As measured, bulk BiSbSe2Te (alloy, R-3m) has a band gap of 0.26 eV (5 K, onset of infrared transmittance). With PBE+D3(BJ), we obtain for a two-dimensional (2D) nanosheet of BiSbSe$_{2}$Te in No. 12 (2 layers) a calculated E$_{g}$^dir of 0.547 eV.
Experiment gives GaS (3-layer polytype, R-3m) a band gap of 2.55 eV (film, room-temperature photoluminescence). Calculations on GaS in No. 166 with hybrid DFT (HSE06) yield a calculated E$_{g}$^dir of 2.459 eV.
Calculations on V$_{\mathrm{Al}}^{×}$ (5-fold site) in BaAl$_{4}$ in No. 139 (under +1.5% of biaxial strain in the (001) plane, 25-atom cell) with SCAN yield an average DOS within approximately ±0.4 eV of the Fermi level of 0.316 states/eV per atom.
With PBE+D3(BJ), we obtain for a neutral W vacancy in WMoP2Cl2 in P3m1 (24-atom cell) a mean outward NN displacement Δr around the defect of -0.110 angstrom and a displacement d$_{max}$ of the most displaced host atom of 0.210 angstrom.
Calculations on Bi$_{\mathrm{Se}}$ (site 2 of 3) in Mo$_{4}$S$_{5}$Se$_{3}$ in No. 156 (1 in 9) with PBE+D3(BJ) yield a lattice parameter along the a axis of 3.190 angstrom, a c lattice constant of 25.04 angstrom, a ⟨d⟩ from the doped site to its 3 NNs of 2.887 angstrom and a per-atom volume change ΔV/V$_{0}$ of 1.214 %.
With rev-vdW-DF2, we obtain for a sheet of Sn3S2 in P21/m (1 layer) an energy of cleavage of 0.35 J m⁻².
Calculations on Ga$_{4}$TeSe$_{2}$S in No. 8 with PBE0@PBE yield a calculated electronic band gap of 2.17 eV.
With GW (G0W0@PBE), we obtain for SnSiO$_{4}$ in No. 31 a calculated electronic band gap of 3.57 eV.
Calculations on MgCdIn$_{4}$S$_{8}$ in No. 216 with DFT (r2SCAN) yield a hole conductivity effective mass (directional harmonic mean) of 1.131 m_0.
With PBEsol+D3(BJ), we obtain for N substituting for O (4-fold site) in Na2Zn2O3 in P43212 (1 in 12) a total magnetic moment per cell of 1 μB.
With DFT (PBEsol), we obtain for V$_{\mathrm{Ge}}^{×}$ (site 4 of 6) in SnGe$_{6}$C in No. 156 (32-atom cell) a mean outward NN displacement Δr around the defect of -0.421 angstrom and a displacement d$_{max}$ of the most displaced host atom of 0.457 angstrom.
With SCAN, we obtain for GeC$_{3}$ in No. 115 a mean atomic volume of 8.7 Å³/atom.
With DFT (PBEsol), we obtain for W in Im-3m an average DOS within approximately ±0.2 eV of the Fermi level of 0.453 states/eV per atom and an average band velocity magnitude at E$_{F}$ of 8.066 10⁵ m/s.
Calculations on Al$_{\mathrm{Cd}}$ in chalcopyrite CdSnAs$_{2}$ (25% Al) with DFT (r2SCAN) yield a lattice parameter along the a axis of 6.112 angstrom, a c lattice constant of 12.03 angstrom, a ⟨d⟩ from the doped site to its 4 NNs of 2.481 angstrom and a per-atom volume change ΔV/V$_{0}$ of -1.134 %.
With DFT (PBEsol), we obtain for Ni$_{\mathrm{Si}}$ in WGeSi in No. 107 (1 in 9) a lattice parameter along the a axis of 3.243 angstrom, a c lattice constant of 8.067 angstrom, a ⟨d⟩ from the doped site to its 10 NNs of 2.633 angstrom and a per-atom volume change ΔV/V$_{0}$ of -0.240 %.
With DFT-LDA, we obtain for a (001) slab of C49-TiSi$_{2}$ (3.6 Å film) an average DOS within approximately ±0.2 eV of the Fermi level of 0.758 states/eV per atom.